Task: estimate the r2SCAN result for BiLuO4 (space group Cmmm).
Answer: formation enthalpy -2.15 eV per atom

Q: What does r2SCAN+U give for a (0001)-oriented Mo3Zn2O8 surface (space group P63mc) (remark: may be polar)?
A: The E_surf is 1.05 J/m².

Q: What does r2SCAN give for ReWV2 (space group Fm-3m)?
A: The G is 124 GPa and the modulus of elasticity is 324 GPa.

Q: What does r2SCAN give for Al6Ge4O15 (space group R3)?
A: The volumetric mass density is 4.18 g/cm^3, the signed distance to the hull of all other phases (positive above) is 32 meV per atom and the cohesive energy (E_coh) is 5.81 eV per atom.

Q: What does HSE06 give for Cu2Ti3Nb2O12 (space group P-1) (no spin)?
A: The theoretical direct gap E_g^dir is 1.73 eV and the volumetric mass density is 4.64 g/cm^3.

Task: estimate the AMSET (on r2SCAN's bands) result for Cd2TeO5 (space group C2/c) (wavelength: 355, thickness: 2000, diameter: 80, bias: 5, gap: HSE06, bands: semilocal).
Answer: electron mobility in the photodiode 87.0 cm²/(V s) and μ_h (photodiode) 2.3 cm²/(V s)

Task: estimate the HSE06 result for ordered Ga0.5Al1.5O3 (space group Cm).
Answer: magnetic moment 0.00 μB/atom

Q: What does PBEsol give for Ga2OF4 (space group Cc)?
A: The magnetic moment is 0.00 μB/atom.

Q: What does r2SCAN give for chalcopyrite BeGeP2?
A: The r2SCAN Boltzmann-transport lattice thermal conductivity κ_l along the best-conducting direction at room temperature is 69.90 W m⁻¹ K⁻¹.

Q: What does PBEsol give for Hf5ReOs4 (space group R-3m)?
A: The formation enthalpy is -0.59 eV per atom.

Task: estimate the r2SCAN result for a (331)-oriented Re2TaTi surface (space group Fm-3m).
Answer: vacuum work function 4.38 eV

Task: estimate the r2SCAN+rVV10 result for MgHfSe2 (space group P63/mmc) (temperature: 300).
Answer: lattice thermal conductivity κ_L in the c direction at room temperature from the phonon BTE with the r2SCAN functional 10.57 W m⁻¹ K⁻¹

Task: estimate the r2SCAN+rVV10 result for LaKTe2 (space group R-3m).
Answer: G 17 GPa and modulus of elasticity 43 GPa

Q: What does r2SCAN give for a (001)-oriented Cu3Ge18O32 surface (space group Pm)?
A: The E_surf is 0.09 J/m².

Task: estimate the r2SCAN result for In4ZnMgGe2P8 (space group P-42m).
Answer: magnetic moment 0.00 μB/atom

Q: What does HSE06 give for ScC2O4N2H4F (space group P4/n)?
A: The ion-clamped dielectric constant is 2.31, the lowest optical phonon frequency at Γ is 28 cm⁻¹ and the highest phonon frequency at Γ with the non-analytical term correction is 3654 cm⁻¹.

Task: estimate the r2SCAN result for a (311)-oriented ordered W0.5Mo0.5Tc surface (space group Fm-3m).
Answer: E_surf 3.00 J/m²

Task: estimate the r2SCAN+rVV10 result for Te8S (space group C2) (temperature: 300).
Answer: r2SCAN Boltzmann-transport lattice thermal conductivity κ_l along the best-conducting direction at room temperature 1.55 W m⁻¹ K⁻¹, κ_L (avg., isotopically pure, 300 K, r2SCAN-BTE) 1.16 W m⁻¹ K⁻¹, τ_4ph⁻¹/τ_tot⁻¹ for heat-carrying modes (r2SCAN-BTE, T = 300 K) 6.6 %, MFP below which phonons contribute 50% of κ_lat at room temperature (r²SCAN, BTE) 20.5 nm, κ_lat along the a axis at room temperature from the phonon Boltzmann equation in r2SCAN 1.08 W m⁻¹ K⁻¹ and κ_lat,b (300 K, BTE, r2SCAN) 0.84 W m⁻¹ K⁻¹

Q: What does r2SCAN give for Co3P (space group P4/nmm) (remark: the magnetic order is undecided)?
A: The magnetic moment is 0.52 μB/atom.

Q: What does r2SCAN give for magnesium silicide (Mg2Si) (space group R-3)?
A: The formation enthalpy is 0.01 eV per atom.
When Mg2Si (Fm-3m) is measured, the formation enthalpy is -0.23 eV/atom.

Q: What does a learned potential, harmonic, on a structure that the potential relaxed and DFT didn't give for Zr5AlSi2N (space group C2/c)?
A: The lowest zone-center optical phonon frequency (MLIP, imaginary shown as negative) is 58 cm⁻¹, the MLIP highest zone-center phonon frequency without the non-analytical correction is 582 cm⁻¹, the MLIP-predicted frequency of the softest cell-doubling mode (negative for an unstable mode) is 56 cm⁻¹, the most negative phonon frequency (MLIP, 0 if no imaginary modes) is 0 cm⁻¹, the MLIP maximum phonon frequency is 582 cm⁻¹ and the average phonon frequency from a machine-learning interatomic potential is 242 cm⁻¹.

Q: What does r2SCAN+rVV10 give for copper antimony ditelluride (CuSbTe2) (space group Pnma)?
A: The V/N is 28.6 Å^3/atom.

Q: What does r2SCAN+rVV10 give for VTaBaO6 (space group P21)?
A: The magnetic moment is 0.00 μB/atom.

Task: estimate the HSE06 result for ZnP2N4 (space group I-4) (temperature: 300).
Answer: lattice thermal conductivity along the most conductive direction at room temperature from the Boltzmann transport equation with HSE06 39.31 W m⁻¹ K⁻¹, average lattice thermal conductivity without isotope scattering at room temperature from the Boltzmann transport equation using HSE06 36.35 W m⁻¹ K⁻¹, HSE06-BTE ratio of four-phonon to total scattering for heat-conducting modes at room temperature 4.0 %, mean free path above which phonons carry half of the heat at room temperature (Boltzmann transport, HSE06) 343.0 nm, lattice thermal conductivity κ_a at room temperature (Boltzmann transport, HSE06 hybrid functional) 32.81 W m⁻¹ K⁻¹ and phononic thermal conductivity κ_ph parallel to the crystallographic b axis at room temperature from the BTE at the HSE06 level 32.81 W m⁻¹ K⁻¹